DFT results

## cubic Pd in #225, at p = 15 GPa
EAM (force field) results
V/N: 13.8 Å^3/atom
measured: Pd (Fm-3m) at ambient pressure: volume 14.71 Å³/atom (diffraction)

## tetragonal Sr₂ZnAs₂ in #139
PET-MAD-S 1.6 (machine-learned potential) results
V/N: 31.7 Å^3/atom

## face-centered cubic Ag, -3% isotropic strain within the (001) plane
PET-OMat-S (machine-learned potential) results
V/N: 17.6 Å^3/atom
measured: unstrained Ag (Fm-3m): volume 17.05 Å³/atom (293 K, diffraction)

## cubic Na₂Te in #225, -1.6% uniaxial strain parallel to [110]
SCAN results
V/N: 31.5 Å^3/atom
measured: unstrained Na2Te (Fm-3m): volume 32.60 Å³/atom (diffraction)

## α-GeTe in #160, -1% isotropic strain within the (0001) plane
MACE-MPA-0 (machine-learned potential) results
V/N: 28.4 Å^3/atom
measured: unstrained GeTe (Fm-3m): volume 27.16 Å³/atom (diffraction)

## cubic NiSi₂ in #225
GFN1-xTB (tight binding) results
V/N: 15.0 Å^3/atom
measured: volume 13.17 Å³/atom (diffraction)

## trigonal NbWCN in #156
PET-OMat-S (machine-learned potential) results
V/N: 11.0 Å^3/atom

## cubic AlSb in #216, +1.5% isotropic strain within the (001) plane
DFT-r2SCAN results
V/N: 30.0 Å^3/atom
measured: unstrained AlSb (F-43m): volume 28.86 Å³/atom (diffraction)

## ZB InP, at p = 3 GPa
DFT-PBEsol results
V/N: 24.4 Å^3/atom
measured: InP (F-43m) at ambient pressure: volume 25.27 Å³/atom (diffraction)

## trigonal ordered Ga₀.₅Al₀.₅P in #156
PET-OMAD-S+D3(BJ) (machine-learned potential) results
V/N: 19.8 Å^3/atom

## tetragonal Sr₅CaN₂Bi₂ in #139
PET-OMAD-S (machine-learned potential) results
V/N: 26.8 Å^3/atom

## trigonal Nb₂C in #164, at p = 6 GPa
DFT (LDA) results
V/N: 13.3 Å^3/atom

## Pb4Se3S in Pm-3m
DFT (LDA) results
V/N: 26.8 Å^3/atom

## D022 VAl₃, +3% uniaxial strain parallel to [110]
DFT-PBEsol results
V/N: 14.7 Å^3/atom

## tetragonal BaO2 in I4/mmm, +1.2% biaxial strain in the (001) plane
DFT-r2SCAN results
V/N: 16.9 Å^3/atom
measured: unstrained BaO2 (I4/mmm): volume 16.33 Å³/atom (diffraction)

## hcp Sc, at p = 4 GPa
DFT-PBEsol results
V/N: 22.2 Å^3/atom
measured: Sc (P63/mmc) at ambient pressure: volume 25.00 Å³/atom (diffraction)

## Zn2SSe in P-4m2
PET-OMAD-S (machine-learned potential) results
V/N: 20.7 Å^3/atom

## rock-salt TiC in Fm-3m
AM05 results
V/N: 9.9 Å^3/atom
measured: volume 10.13 Å³/atom (diffraction)

## C15 YPt₂
DFT-r2SCAN results
V/N: 18.6 Å^3/atom
measured: volume 18.34 Å³/atom (diffraction)

## rutile SnO₂ in #136, relaxed from the Pnnm structure
DFT-PBE results
V/N: 12.5 Å^3/atom
measured: volume 11.92 Å³/atom (diffraction)

## tetragonal PdRh in #123
DFT-PBEsol results
V/N: 14.0 Å^3/atom

## VZr2N3 in P-3m1
DFT-PBEsol results
remark: doubtful
V/N: 10.7 Å^3/atom

## wurtzite ZnS in P63mc, started as wurtzite
MS2 results
V/N: 19.6 Å^3/atom
measured: volume 19.81 Å³/atom (diffraction)

## B2AlN3 in I-4m2
DFT (LDA) results
V/N: 7.1 Å^3/atom